DFT results

Task: estimate the DFT-r2SCAN result for RbKH2S2O6 (P1) (+1.5% uniaxial strain along [001]).
Answer: effective mass of electrons 1.50 m_0

Q: What does SCAN give for rhombohedral AgVS2 (R3m, no. 160)?
A: The electronic density of states near the Fermi level (within about 0.2 eV) is 0.476 states/eV per atom and the average band velocity magnitude at E_F is 3.754 10⁵ m/s.

Q: What does AM05 give for tetragonal HfFe2Pd9 (P4/mmm, no. 123)?
A: The magnetic moment is 0.72 Bohr magnetons per atom.

Task: estimate the DFT-PBEsol result for orthorhombic BaAgLiSe2 (Cmme, no. 67) (remark: without LO-TO splitting).
Answer: maximum zone-center phonon frequency (no LO-TO splitting) 546 cm⁻¹

Q: What does MGGAC give for SnPb4S3Se2 (I4/mmm)?
A: The orientationally averaged effective hole mass (harmonic average) is 0.141 m_0.

Experimentally, Ca3GeO (Imma) has a band gap of 0.8 eV (powder, diffuse reflectance).
Task: estimate the DFT-HSE06 result for cubic antiperovskite Ca3GeO.
Answer: theoretical direct gap E_g,dir 0.495 eV, G_Hill 54.69 GPa, E_Hill 127.0 GPa, c11 134.7 GPa, c12 26.43 GPa and c44 55.05 GPa

Q: What does MACE-MPA-0 (machine-learned potential) give for tetragonal ScCdIn2 (P4/mmm, no. 123)?
A: The ΔH_f is -0.31 eV atom⁻¹.

Q: What does DFT-PBEsol give for orthorhombic ordered Ta0.5Nb0.5N (Imm2, no. 44) (under biaxial strain of -3% in the (001) plane, other dimensions fixed) (remark: doubtful)?
A: The ε(0) is 23.0.

Q: What does SCAN give for cubic La3RuPb (Pm-3m, no. 221)?
A: The ΔH_f is -0.59 eV atom⁻¹.

Q: What does DFT (LDA) give for monoclinic Mo2ReSnS8 (Pm, no. 6) (remark: doubtful: it includes the strain energy of another functional's geometry)?
A: The configurational energy relative to the ordered Pmm2 structure containing 57% unlike pairs is -10.45 meV/atom.

Task: estimate the MACE-MPA-0 (machine-learned potential) result for hexagonal UHg2 (P6/mmm, no. 191) (under biaxial strain of +3.6% in the (0001) plane, other dimensions fixed) (remark: without LO-TO splitting).
Answer: maximum zone-center phonon frequency (no LO-TO splitting) 95 cm⁻¹

Task: estimate the TPSS result for tetragonal Pb2SnZnTe4 (P4/mmm, no. 123) (external pressure of 2 GPa).
Answer: electronic density of states near the Fermi level (within about 0.2 eV) 0.208 states/eV per atom

Q: What does PBEsol+DMFT give for monoclinic H2V2O5 (C2/m, no. 12) (+1.2% (001) biaxial strain)?
A: The maximum long-time d-shell magnetic moment in the paramagnetic phase is 0.780 Bohr magnetons, the max. d-shell μ_inst is 1.585 Bohr magnetons and the ratio of the quasiparticle effective mass to the band mass is 2.532.

Q: What does PET-MAD-S 1.6 (machine-learned potential) give for rhombohedral ordered Ba0.5Ca0.5F (R-3m, no. 166)?
A: The lowest zone-centre optic mode frequency (negative when imaginary) is 111.0 cm⁻¹.

Q: What does DFT-r2SCAN give for orthorhombic LaSc3O6 (Imm2, no. 44) (+0.5% (010) biaxial strain)?
A: The volume is 12.7 Å³ per atom.

Task: estimate the GFN1-xTB (tight binding) result for tetragonal Pt8Cu (I4/mmm, no. 139).
Answer: incompressibility 176 GPa

Task: estimate the DFT-PBEsol result for rhombohedral Cd4MgSTe4 (R3m, no. 160).
Answer: effective mass of electrons 0.09 m_0

Q: What does DFT-PBEsol give for Pb5SnSe6 (P-3m1) (+1% uniaxial strain along [0001])?
A: The E(ε) − E(0) is 0.426 meV/atom and the uniaxial tensile stress (negative in compression) is 0.505 GPa.

Q: What does DFT (LDA) give for trigonal InSbSe2Te (P3m1, no. 156)?
A: The electronic density of states near the Fermi level (within about 0.2 eV) is 0.065 states/eV per atom.

Task: estimate the r2SCAN+D3(BJ) result for monoclinic C6FI2N3O6 (C2, no. 5) (external pressure of 2 GPa).
Answer: volume 14.2 Å³ per atom

Q: What does CHGNet 0.3.0 (machine-learned potential) give for hexagonal ZrPtAl (P-62m, no. 189) (-3% [1-100] uniaxial strain)?
A: The volume is 17.9 Å³ per atom.

Task: estimate the DFT-PBEsol result for Al3Y3AgCuZn (P-6).
Answer: ΔH_f -0.49 eV atom⁻¹

Q: What does vdW-DF-cx give for rhombohedral SrTiH4 (R-3m, no. 166)?
A: The theoretical energy band gap is 0.00 eV.

Task: estimate the DFT (LDA) result for CuAgC8N6 (Cm) (remark: doubtful: it includes the strain energy of another functional's geometry).
Answer: ΔH_f 0.54 eV atom⁻¹

Q: What does PET-MAD-S 1.6 (machine-learned potential) give for a sheet of CdF2?
A: The ΔH_f is -2.36 eV atom⁻¹.

Task: estimate the PBEsol+DMFT result for FeCoNi2 (I4/mmm).
Answer: maximum long-time d-shell magnetic moment in the paramagnetic phase 2.327 Bohr magnetons and max. d-shell μ_inst 2.635 Bohr magnetons

Q: What does SCAN give for La3LuSc2O9 (P3m1) (-2% biaxial strain in the (0001) plane)?
A: The theoretical direct gap E_g,dir is 3.327 eV.

Q: What does DFT-r2SCAN give for rhombohedral RhCu6 (R-3m, no. 166)?
A: The electronic density of states near the Fermi level (within about 0.2 eV) is 0.346 states/eV per atom.

Q: What does DFT-r2SCAN give for orthorhombic CoAuInSb (Pmn21, no. 31)?
A: The theoretical energy band gap is 0.00 eV.

Q: What does DFT-PBEsol give for tetragonal KLuTe4 (P4/nbm, no. 125)?
A: The incompressibility is 31 GPa.

Q: What does DFT-PBEsol give for orthorhombic URh2Si2 (Fmmm, no. 69) (+2.25% (110) biaxial strain)?
A: The longest Si–X distance (X = first-shell neighbor) is 2.414 Å and the lattice strain Δd/d_0 of the (110) planes is -0.983 %.

Q: What does DFT (LDA) give for hexagonal Fe6CGe2 (P-62m, no. 189)?
A: The magnetic moment is 1.36 Bohr magnetons per atom.